{"formula": "(10-10) LuTe surface", "sg": "No. 194", "case": "10.4 Å slab", "xc": "DFT-PBEsol", "surface energy [J/m2]": 0.69}
{"formula": "WMoSi4", "sg": "No. 67", "xc": "DFT-PBEsol", "formation energy [eV/atom]": -0.52}
{"formula": "TaW2Ge2Si4", "sg": "No. 8", "xc": "DFT (r2SCAN)", "density of states within about 0.2 eV of the Fermi level [states/eV per atom]": 0.266}
{"formula": "(100) Nb2VN3 surface", "sg": "No. 31", "case": "5.8 Å slab", "xc": "DFT-PBEsol", "work function [eV]": 3.70}
{"formula": "(100) rutile-type IrO2 surface", "case": "9.1 Å slab", "xc": "BLYP", "work function [eV]": 5.99}
{"formula": "In2AsSb", "sg": "No. 156", "xc": "DFT-PBE", "remark": "doubtful: the k-mesh, or the interpolation on it, may be too coarse", "shear modulus (Hill average) [GPa]": 18.75, "Young's modulus (Hill average) [GPa]": 48.86, "elastic constant C11 [GPa]": 65.92, "elastic constant C12 [GPa]": 34.59, "Poisson's ratio (Hill average)": 0.302, "longitudinal speed of sound in a polycrystal [km/s]": 3.515}
{"formula": "MoCoSi", "case": "(110)-oriented slab, slab thickness of about 8 Å, indexed in the ordered cell, Co atoms nearest the surface replaced with Ir", "xc": "DFT-PBE", "remark": "doubtful", "density of states within about 0.2 eV of the Fermi level [states/eV per atom]": 0.318}
{"formula": "sulvanite-type Cu3TaS4", "sg": "P-43m", "case": "Sb substituting for S, 1 in 16", "xc": "DFT-PBE", "remark": "doubtful", "net spin moment of the cell [μB]": 0.248, "largest spin moment on one atom [μB]": 0.031}
{"formula": "(110) zinc blende SnGe surface", "case": "H-terminated 8.8 Å slab", "xc": "DFT-PBE", "distance between the film's outermost nuclei other than H [Å]": 6.485, "shortest distance between two atoms other than H [Å]": 2.661}
{"formula": "ZnS", "sg": "I-4m2", "case": "neutral S vacancy, under -1.2% of biaxial strain in the (001) plane, 32-atom cell, S-rich", "xc": "SevenNet-l3i5 (machine-learned potential)", "formation energy [eV]": 3.79}
{"formula": "Lu2O3", "sg": "No. 167", "xc": "MACE-MPA-0+D3(BJ) (machine-learned potential)", "bulk modulus [GPa]": 165, "experiment": "Lu2O3 (Ia-3): bulk modulus 144 GPa (powder, equation of state)"}
{"formula": "C", "sg": "No. 227", "case": "substitutional silicon atom (Si_{C}), 1 of 54 replaced", "xc": "DFT-PBE", "remark": "doubtful: it includes the strain energy of another functional's geometry", "substitution energy [eV]": 4.23}